KB₃O₅ (space group No. 14); revPBE; formation energy per atom: -2.31 eV atom⁻¹ [measured: K2B6O10 (phase not stated): formation enthalpy -1107.4 kcal/mol (polycrystal, 298 K, solution calorimetry)]
wurtzite CdSe (space group P63mc); HSE06+D3; cell volume per atom: 27.8 Å^3/atom [measured: volume 28.05 Å³/atom (diffraction)]
CsCl-type CsBr (space group No. 221); r²SCAN; cell volume per atom: 40.4 Å^3/atom
Nb₅Si₃ (space group No. 140); MACE-MPA-0 (a learned potential that was trained on PBE), at its own relaxed structure and not DFT's; formation energy per atom: -0.70 eV atom⁻¹ [measured: formation enthalpy -452.2 kJ/mol]